formula & symmetry & case & expt. & method & remark & result \\
\hline
K2H6CoP2O8 & C2/m & - & - & HSE06 hybrid DFT & - & lattice constant a 12.67 Å; lattice constant b 5.331 Å; lattice constant c 7.429 Å \\
monoclinic La$_3$NPBi & P2$_1$/m & - & - & r2SCAN meta-GGA & - & lattice constant a 9.105 Å; lattice constant b 4.379 Å; lattice constant c 9.714 Å; density 5.923 g/cm³; mean distance to the nearest neighbour 2.639 Å; β of the conventional cell 103.8 ° \\
monoclinic Sc$_3$AsTe & P2$_1$/m & - & - & PET-OMat-S (machine-learned potential) & - & lowest optical phonon at the zone centre (negative if imaginary) 69.45 cm⁻¹ \\
(1 0 1)-oriented tetragonal InSb surface & P4$_2$/mnm & 12.0 Å slab & InSb (F-43m): ionisation energy = 4.77 eV (photothreshold) & SCAN & - & ionization energy 4.81 eV \\
orthorhombic Y$_2$Pd$_3$RhGe$_4$ & C222 & Ni at the Pd position (NiPd) (4-fold site), substituted fraction x = 1/9 & - & r2SCAN meta-GGA & - & density of states within about 0.4 eV of the Fermi level 0.503 states/eV per atom \\
(1 1 0)-oriented tetragonal Hf$_4$PdCu surface & P4/mmm & 4.5 Å slab & - & r2SCAN+D3(BJ)-ATM & - & work function 3.87 eV \\
monoclinic MoVTe$_4$ & Cm & - & - & r2SCAN+D3(BJ) & - & energy of formation -0.32 eV/atom \\
hexagonal Nb$_3$Te$_4$ & P6$_3$/m & Mg at the Nb position (MgNb), substituted fraction x = 1/18 & - & DFT-LDA & doubtful: it includes the strain energy of another functional's geometry & substitution energy 0.48 eV \\
tetragonal ZrHg & P4/mmm & Ta at the Zr position (TaZr), substituted fraction x = 1/16 & - & DFT (PBEsol) & - & substitution energy 1.21 eV \\
monoclinic Ba$_2$SnTe$_3$ & C2/c & - & - & DFT-LDA & doubtful: it includes the strain energy of another functional's geometry & energy of formation -1.22 eV/atom \\
wurtzite-stannite Cu$_2$CdSiS$_4$ & - & Ge at the S position (GeS) (site 3 of 3), 12.5% Ge-doped & undoped Cu2CdSiS4 (Pmn21): band gap = 2.52 eV (powder, UV/Vis/NIR diffuse reflectance) & optB88-vdW & - & calculated widest gap near the Fermi level 0.302 eV; calculated gap between filled and empty levels 0.169 eV \\
(1 0 0)-oriented tetragonal K$_3$InBr$_4$ surface & I4/mmm & 16.3 Å slab & - & DFT (PBEsol) & - & calculated band gap 2.40 eV \\